DFT results

Compound & Space group & Case & measured & Functional & Volume [Å3/atom] \\
\hline
N$_3$V$_2$Zr & I4/mmm, tetragonal & - & - & DFT-PBEsol & 9.8 \\
L10 NiPt & P4/mmm, tetragonal & pressurized to 16 GPa & - & WC & 12.2 \\
F$_7$RbV$_2$ & Cmmm, orthorhombic & - & - & PBE+U & 13.8 \\
NbTa2O6 & P-3m1 & -1.2% biaxial strain in the (0001) plane & - & CHGNet 0.3.0 (machine-learned potential) & 10.5 \\
Ag$_5$Au$_4$Sn$_3$ & P3m1, trigonal & (0001)-plane biaxial strain: +1.2% & - & PET-OMat-S (machine-learned potential) & 20.0 \\
Br$_3$Cs$_2$I$_3$Sn$_2$ & Cmmm, orthorhombic & -0.5% [100] uniaxial strain & - & DFT-PBEsol & 42.2 \\
Al$_2$AsP & R3m, rhombohedral & +1.5% [11$\bar{2}$0] uniaxial strain & - & DFT-PBE & 22.3 \\
Cu & - & - & volume = 11.81 Å³/atom (diffraction) & DFT-PBEsol & 11.4 \\
ZrGeSi2O8 & C2/m & - & - & PET-OMAD-S (machine-learned potential) & 9.4 \\
ilmenite-type O$_3$TiZn & R$\bar{3}$, rhombohedral & - & - & PET-OMat-S (machine-learned potential) & 10.7 \\
Zn2InAlO5 & P63/mmc & - & - & DFT-PBEsol & 11.4 \\
PbTi2SnO6 & Fm-3m & - & - & DFT-PBEsol & 12.0 \\
GeO$_8$Si$_3$ & P$\bar{4}$m2, tetragonal & pressurized to 9 GPa & - & DFT-PBE & 17.2 \\
AsGa$_4$Sb$_3$ & Cm, monoclinic & pressurized to 1.5 GPa & - & DFT-r2SCAN & 26.6 \\
θ-TaN & P-6m2 & - & volume = 10.78 Å³/atom (diffraction) & PET-OMAD-S (machine-learned potential) & 10.6 \\
BaHf$_2$O$_6$Pb & Pm, monoclinic & - & - & MACE-MPA-0 (machine-learned potential) & 14.8 \\
CaCdMg$_2$Se$_4$ & Cm, monoclinic & (001)-plane biaxial strain: +1% & - & DFT-r2SCAN & 29.3 \\
BaCaC2O6 & R-3m & - & BaCaC2O6 (P21): volume = 13.45 Å³/atom (diffraction) & MACE-MPA-0 (machine-learned potential) & 14.7 \\
2H-CuAlO2 & P63/mmc & - & volume = 9.99 Å³/atom (diffraction) & CHGNet 0.3.0 (machine-learned potential) & 10.2 \\
Si$_6$Ta$_2$Ti & C222, orthorhombic & -1% [010] uniaxial strain & - & MACE-MPA-0 (machine-learned potential) & 14.2 \\
Cu$_2$O$_6$WZr & R$\bar{3}$, rhombohedral & - & - & DFT-PBEsol & 11.2 \\
brookite O$_2$Ti & - & (010)-plane biaxial strain: +0.8% & unstrained O2Ti (Pbca): volume = 10.72 Å³/atom (diffraction) & GFN1-xTB (tight binding) & 9.7 \\
PbSeTe$_5$Zn$_5$ & P3m1, trigonal & - & - & DFT-PBE & 30.9 \\
Be$_2$HgS$_2$Se & Imm2, orthorhombic & - & - & SevenNet-0+D3(BJ) (machine-learned potential) & 17.9 \\
O$_2$Sn & I$\bar{4}$2d, tetragonal & - & O2Sn (P42/mnm): volume = 11.91 Å³/atom (diffraction) & DFT-r2SCAN & 22.4 \\
rock-salt GeSe & Fm-3m & +1.5% biaxial strain in the (001) plane & unstrained GeSe (Pnma): volume = 22.57 Å³/atom (diffraction) & DFT-PBEsol & 22.1 \\
delta2-MoN & - & - & MoN (P63mc): volume = 10.01 Å³/atom (diffraction) & DFT-r2SCAN & 10.0 \\
CGe$_5$Sn$_2$ & P3m1, trigonal & - & - & MS2 & 22.5 \\
HfN$_3$NbZr & P3m1, trigonal & (0001)-plane biaxial strain: +2.4% & - & DFT-r2SCAN & 11.7 \\
In$_2$GaAlN$_4$ & P3m1, no. 156 & biaxially strained by +0.5% in the (11$\bar{2}$0) plane & - & PET-OMAD-S (machine-learned potential) & 13.3 \\
B2 YAu & Pm-3m & - & volume = 22.54 Å³/atom (diffraction) & LAK & 24.1 \\
CoCu & Pm$\bar{3}$m, cubic & - & - & MACE-MPA-0 (machine-learned potential) & 11.7 \\